DFT results

Na2YSbO4 [P2/m] by r²SCAN → density 4.763 g/cm³, mean distance to the nearest neighbour 2.347 Å, lattice constant a 5.849 Å, lattice constant b 3.413 Å, lattice constant c 5.942 Å, β of the conventional cell 109.5 °
MgIr2Sn2 [P-3m1] by GGA-PBEsol → resistivity at 300 K 15 μΩ cm
Cd6Se3Te2S [P31m] by PET-MAD-S 1.6 (machine-learned potential) → formation energy -0.7 eV/atom
ScFeB2O6 [R-3] by PET-OMat-S (machine-learned potential) (remark: not the ground state) → lowest optical phonon at the zone centre (negative if imaginary) 206.2 cm⁻¹
InGa5N4As2 [P1] by r²SCAN → mean distance from Ga to its 2 nearest neighbours 1.991 Å
InGaAl2Sb2As2 [Cm], +1.2% axial strain in the [010] direction by M06-2X → theoretical band gap 3.5 eV
TiSiC2 [P-4m2], -1.5% axial strain in the [110] direction by DFT-LDA → theoretical band gap 0.3 eV
Fr2BaSrF6 [Fm-3m], -2% biaxial strain in the (111) plane by GGA-PBEsol (remark: doubtful: the cell may not be fully relaxed) → volume 23 Å³/atom
orthorhombic ZnSiN2 [Pna2_1], (001)-plane biaxial strain: -1% by HISS → theoretical smallest direct gap 6.156 eV
NaGaGe [P6_3/mmc] by SevenNet-l3i5 (machine-learned potential) → volume 24 Å³/atom
HfSn4S6Se4 [P3m1], (0001)-plane biaxial strain: +1.5% by r2SCAN+D3(BJ)-ATM → theoretical smallest direct gap 1.236 eV
Sr2CaMg6N6 [P-31m] by PET-OMAD-S (machine-learned potential) → mean lattice thermal conductivity at 300 K 7.708 W/(m K), lattice thermal conductivity across the c axis at 300 K 8.392 W/(m K), lattice thermal conductivity along the c axis at 300 K 6.340 W/(m K), mean lattice thermal conductivity at 300 K with a single isotope of each element 7.813 W/(m K)
Ba2TcH7 [Cm], shear strain of +4.5% between the [001] and [010] directions by GGA-PBEsol → mean distance to the nearest neighbour 1.883 Å
La2Pt2Al [Immm] by AM05 → density of states within about 0.2 eV of the Fermi level 0.751 states/eV per atom
Cs2P2S5O [Imm2] by PBEsol+D3(BJ) → formation energy -1.1 eV/atom
ordered ZnS0.8Te0.2 [P3m1], uniaxial strain ∥ [1-100]: -3%, transverse dimensions constant by HSE → theoretical band gap 0.9 eV
Pd2AuZn3 [P4/mmm], (001)-plane biaxial strain: +0.5% by vdW-DF3-opt1 → theoretical band gap 0.0 eV
Pt6GaSb [Fm-3m] by GGA-PBEsol (remark: without LO-TO splitting) → highest zone-center phonon 197 cm-1
L12 TiPd3, -1.5% axial strain in the [111] direction by HSE → volume 15 Å³/atom [experimental value: unstrained TiPd3 (Pm-3m): volume = 13.94 Å³/atom (diffraction)]
BaNiPF [P4/nmm], -0.8% biaxial strain in the (001) plane by DFT-LDA → density of states within about 0.2 eV of the Fermi level 0.429 states/eV per atom
SrPb5S6 [C2/m] by HSE (remark: without LO-TO splitting) → highest zone-center phonon 239 cm-1
Bi2STeCl2 [P3m1], +2% axial strain in the [0001] direction by PET-MAD-S 1.6+D3(BJ) (machine-learned potential) (remark: without LO-TO splitting) → highest zone-center phonon 254 cm-1
LiPdH [P4/mmm] by r²SCAN → theoretical band gap 0.0 eV
CoGe2 [Cmce], (001)-plane biaxial strain: -1.5% by PET-OMat-S (machine-learned potential) → lowest optical phonon at the zone centre (negative if imaginary) 110.8 cm⁻¹